Calculated properties

Task: estimate the HSE06@PBE result for orthorhombic Zn3SO2 (Cmc21).
Answer: calculated band gap 2.8 eV

Q: What does revTPSS give for tetragonal ordered Ge0.25Sn0.75O2 (P-4m2)?
A: The calculated band gap is 2.1 eV.

Task: estimate the r2SCAN result for the (0001) facet of D024 TiNi3 (18.5-Å-thick slab).
Answer: calculated band gap 0.0 eV

Task: estimate the PBE+D3(BJ) result for the (11-20) facet of rhombohedral CdIn4As4S (R3m) (6.5-Å-thick slab).
Answer: calculated band gap 0.7 eV

Q: What does HSE06@PBE give for Zr2PbSiO8 (I-4m2)?
A: The calculated band gap is 3.8 eV.

Q: What does PBEsol0 give for monoclinic YScInAlN4 (Pm)?
A: The calculated band gap is 2.7 eV.

Task: estimate the HSE06@PBE result for the (11-20) surface of ilmenite-type ZnGeO3 (R-3) (5.0 Å film).
Answer: calculated band gap 3.8 eV

Q: What does PBE give for the (11-20) surface of Ga3AlAs2Sb2 (P3m1) (4.2 Å film)?
A: The calculated band gap is 1.6 eV.

Task: estimate the HSE06+D3(BJ) result for cubic ordered AgBr0.25Cl0.75 (P-43m).
Answer: calculated band gap 2.6 eV

Q: What does PBE give for the (100) surface of SiO2 (Pna21) (10.3 Å film)?
A: The calculated band gap is 2.3 eV.
As measured, bulk SiO2 (hexagonal, P3121) has a band gap of 8.9 eV (direct).

Task: estimate the vdW-DF-cx result for monoclinic CaY2Te4 (P2/m).
Answer: calculated band gap 0.4 eV

Task: estimate the r2SCAN result for the (111) facet of δ′-LiAl3 (7.0-Å-thick slab).
Answer: calculated band gap 0.0 eV

Task: estimate the GW (G₀W₀@PBE) result for zinc-blende GaP (F-43m).
Answer: calculated band gap 2.0 eV
When it is measured, the band gap is 2.25 eV (p-type).

Task: estimate the MS2 result for tetragonal Hf2SnGeSi4O16 (P-4m2).
Answer: calculated band gap 1.7 eV

Task: estimate the PBEsol0 result for Sc3GaN4 (C2/m).
Answer: calculated band gap 2.3 eV

Task: estimate the LDA result for the (010) facet of orthorhombic CdSb (cadmium antimonide) (Pbca) (12.4-Å-thick slab).
Answer: calculated band gap 0.5 eV
As measured, bulk CdSb (Pbca) has a band gap of 0.45 eV (298 K).

Q: What does PBE give for monoclinic PtCu6 (C2/m)?
A: The calculated band gap is 0.0 eV.

Q: What does r2SCAN+D3(BJ) give for beta-magnesium dichloride (P-3m1)?
A: The calculated band gap is 6.4 eV.
Experiment gives MgCl2 (R-3m) a band gap of 9.2 eV.

Task: estimate the TPSS result for orthorhombic CoCu2S4 (Imma).
Answer: calculated band gap 0.0 eV

Q: What does PBEsol give for cubic Y3BiSe4 (Pm-3m)?
A: The calculated band gap is 0.0 eV.

Q: What does HSE06@PBE give for a two-dimensional (2D) nanosheet of 2H-tungsten disulphide (P63/mmc) (1 ML)?
A: The calculated band gap is 2.4 eV.
In experiments on WS2 (P63/mmc), the band gap is 2.21 eV (few layers, 2 layers, 300 K, localized electric force microscopy).

Q: What does LDA give for β-Ga2O3 (C2/m)?
A: The calculated band gap is 2.5 eV.
In the lab, it shows a band gap of 4.6 eV (beta, monoclinic, powder, 300 K, diffuse reflectance).

Task: estimate the HSE06@PBE result for the (11-20) facet of trigonal ordered Ga0.5Al0.5N (P3m1) (6.3-Å-thick slab).
Answer: calculated band gap 3.6 eV

Task: estimate the PBE result for CsCl-type HfOs.
Answer: calculated band gap 0.0 eV